Calculated properties

When Ba$_2$Cu$_2$ZnO$_2$Te$_2$ (space group Cmce) is calculated with HSEsol, the theoretical direct band gap is 1.99 eV, the theoretical band gap in the presence of spin-orbit coupling is 1.70 eV, the density is 6.86 g cm⁻³ and the formation energy ΔE$_{cp}$ relative to the most competing phases is 16 meV per atom.
We ran HSE on Ga2SbAsSe2 (space group P3m1) and found that its theoretical direct band gap is 1.58 eV and its theoretical band gap in the presence of spin-orbit coupling is 1.48 eV.
When Rb2AgVSe4 (space group Fddd) is calculated with HSE, the theoretical direct band gap is 2.10 eV and the theoretical band gap in the presence of spin-orbit coupling is 1.96 eV.
When kotoite-type Mg$_3$(BO$_3$)$_2$ is calculated with HSE, the theoretical direct band gap is 7.62 eV.
Experimentally, Ga0.75In0.25Sb (alloy, F-43m) has a band gap of 0.5 eV (polycrystal, 300 K, electrical and optical). When InGa$_3$Sb$_4$ (space group P-43m) is calculated with HSE, the theoretical direct band gap is 0.52 eV.
We ran HSE on Rb$_2$MgCl$_4$ (space group I4/mmm) and found that its theoretical direct band gap is 6.59 eV.
When TlHf$_9$TaO$_{21}$ (space group P-1) is calculated with HSE, the theoretical direct band gap is 3.32 eV.
When CuCrP$_2$Se$_6$ (space group C2) is calculated with HSE, the theoretical direct band gap is 1.57 eV.
Measurements on CdP2 (P41212) find a band gap of 2.02 eV (single crystal, 293 K). When CdP$_2$ (space group P4$_1$2$_1$2) is calculated with HSE, the theoretical direct band gap is 2.30 eV and the theoretical band gap in the presence of spin-orbit coupling is 2.12 eV.
When La$_3$Sc$_2$Al$_3$O$_{12}$ (space group Ia-3d) is calculated with HSE, the theoretical direct band gap is 5.36 eV, the density is 5.05 g cm⁻³ and the formation energy ΔE$_{cp}$ relative to the most competing phases is 9 meV per atom.
We ran HSE on Sr$_3$Pr$_4$O$_9$ (space group P-3m1) (remark: 4f levels left out) and found that its theoretical direct band gap is 5.33 eV.
We ran HSE on Hg$_2$CdTe$_2$S (space group Cmc2$_1$) and found that its theoretical direct band gap is 0.66 eV and its theoretical band gap in the presence of spin-orbit coupling is 0.47 eV.
We ran r²SCAN on LaAl$_2$N$_3$ (space group Cmc2$_1$) and found that its theoretical direct band gap is 2.31 eV.
We ran r2SCAN+rVV10 on ZrIBr2 (space group Pmmn) and found that its theoretical direct band gap is 0.53 eV.
We ran HSE on Mg11Al6Ti6O32 (space group C2/m) and found that its theoretical direct band gap is 5.12 eV, its density is 3.59 g cm⁻³ and its formation energy ΔE$_{cp}$ relative to the most competing phases is 34 meV per atom.
We ran HSEsol on Cu$_3$ZnInSnO$_6$ (space group C2) and found that its theoretical direct band gap is 1.93 eV, its theoretical band gap in the presence of spin-orbit coupling is 1.92 eV, its density is 6.48 g cm⁻³ and its formation energy ΔE$_{cp}$ relative to the most competing phases is 9 meV per atom.